* Co2FeAl (Fm-3m), -1% biaxial strain in the (001) plane: PBEsol+SOC density of states N(E) averaged over approximately EF ± 0.2 eV 0.314 states/eV per atom, highest spin magnetic moment among all atomic sites 2.692 μB, largest absolute orbital contribution to an atom's magnetic moment 0.051 μB [observed: CoFe0.5Al0.5 (Pm-3m): ordered moment 2.68 μB (film, 10 nm, for Fe, 300 K, XMCD sum rules)]
* tetragonal Zn₃Ga₄Ba (P4/mmm, no. 123): SG4 density of states N(E) averaged over approximately EF ± 0.2 eV 0.397 states/eV per atom